DFT results

- Co3TlAl2 [P4/mmm], on the lattice of Co3GeAl2: HSE06 theoretical band gap 0.00 eV
- hexagonal perovskite BaNiO₃: LDA volume 12.5 Å³/atom [experiment: volume 13.20 Å³/atom (diffraction)]
- lithium potassium bismuth bromide (LiK₂BiBr₆) [R3]: r2SCAN electron effective mass 0.79 m_e
- BeZn3S2Se2 [Amm2]: r2SCAN+rVV10 hole mass (harmonic mean over directions) 0.398 m_e